According to LDA, PbRhF6 [R-3] (on the lattice of SnRhF6) has a density of states within about 0.2 eV of the Fermi energy of 0.829 states/eV per atom, a spin polarisation in the vicinity of the Fermi level of -58.90 % and a largest single-site spin moment (m_max) of 0.501 Bohr magnetons.
According to TM, Fe5GaAl2 [I4/mmm, no. 139] has a density of states within about 0.4 eV of the Fermi energy of 0.874 states/eV per atom, a spin polarisation in the vicinity of the Fermi level of -27.10 % and a largest single-site spin moment (m_max) of 2.168 Bohr magnetons.
At the PBEsol level, NaBaCdBi [F-43m, no. 216] shows an electron effective mass m* of 0.14 mₑ.
According to r2SCANh, Li2MnSiSe4 [I-42m, no. 121] ((001) plane strained biaxially by +1.5%) has a largest single-site spin moment (m_max) of 4.502 Bohr magnetons.
At the SevenNet-l3i5 (machine-learned potential) level, Hf3TiC2Se2 [P-3m1, no. 164] shows a lowest ω_opt(Γ) (< 0 if imaginary) of 33.63 1/cm.
According to r2SCAN, Ir3Ag2Cu2 [I4mm, no. 107] has an atomic volume of 14.4 Å³/atom.
At the rVV10 level, C5H7N3O3 [P21/c, no. 14] (under an applied pressure of 2 GPa) shows an atomic volume of 8.3 Å³/atom. Experiment gives C5H7N3O3 (P21/c) at ambient pressure a volume of 9.69 Å³/atom (200 K, diffraction).
According to SCAN, KMnCl3 [Pm-3m] (at 1 GPa) (remark: doubtful) has an electron effective mass m* of 2.85 mₑ.
According to PBEsol, KBe2BO3Br2 [R32, no. 155] has an electron effective mass m* of 0.42 mₑ.
At the r2SCAN level, SrCa4Ag5 [P4/mmm, no. 123] ((001) plane strained biaxially by -1%) shows an a of 3.714 Å, a c-axis lattice parameter of 18.58 Å, a mass per unit volume of 5.102 g/cm³, a ⟨d_NN⟩ of 3.192 Å, a shortest Sr–neighbor distance in the first coordination shell of 3.366 Å and a distance from strontium to the furthest atom in its first coordination sphere of 3.850 Å.
At the SevenNet-0 (machine-learned potential) level, CrTiNbN3 [P3m1, no. 156] shows a ΔE_f of -1.01 eV per atom.
According to PBEsol, ZrNbVN3 [Imm2, no. 44] ((001) plane strained biaxially by -0.8%) has an a of 3.038 Å, a lattice parameter b of 4.341 Å, a c-axis lattice parameter of 9.343 Å, a mass per unit volume of 7.468 g/cm³, a ⟨d_NN⟩ of 2.120 Å and a shortest N–neighbor distance in the first coordination shell of 2.051 Å.
At the MACE-MPA-0 (machine-learned potential) level, HfTiFe3Sb2 [R3m, no. 160] (remark: without LO-TO splitting) shows a maximum zone-center phonon frequency (no LO-TO splitting) of 253 1/cm.
According to PBEsol, Zr2TlN [P63/mmc, no. 194] has a ΔE_f of -1.16 eV per atom.
At the MACE-MPA-0 (machine-learned potential) level, NiAgRu6 [P2/m, no. 10] shows an atomic volume of 14.0 Å³/atom.
At the mBJ level, ZnIn2SnO6 [R3] shows a calculated band gap of 3.09 eV.
At the LDA level, YGaO3 [P4mm, no. 99] (lattice fixed to that of BiGaO3) shows an electron effective mass m* of 0.31 mₑ.
At the PBEsol level, KClF6 [R-3m] (+1.6% biaxial strain in the (11-20) plane, other dimensions held) (remark: doubtful) shows a hole effective mass (harmonic mean over directions) of 4.647 mₑ.
According to HSE06+D3(BJ), VS2H [R3m, no. 160] (lattice fixed to that of NbS2H) has a calculated band gap of 0.96 eV.
At the vdW-DF2 level, Mo3Rh2Cu3 [R32, no. 155] (remark: doubtful: it includes the strain energy of another functional's geometry) shows a ΔE_f of 0.24 eV per atom.
At the r2SCAN level, titanium dioxide (TiO2) [P63/mmc, no. 194] (remark: doubtful) shows a hole effective mass (harmonic mean over directions) of 1.478 mₑ. As measured, TiO2 (anatase, I41/amd) has a hole mass of 0.8 m_e.
At the vdW-DF-cx level, LuBiSi2O7 [C2] shows a calculated direct band gap of 3.584 eV.
According to r2SCAN, β′-TiCu4 has a density of states within about 0.2 eV of the Fermi energy of 0.484 states/eV per atom.
At the HSE06 level, In2Al6Sb5As3 [P3m1, no. 156] ((0001) plane strained biaxially by -1%) shows a strong-absorption onset (α = 10 μm⁻¹) of 2.747 eV, a R(589 nm) of 31.89 %, a n(589 nm) of 3.587, an absorption index k at 589 nm of 0.164, a n(193 nm) of 1.137 and an absorption index k at 193 nm of 2.509.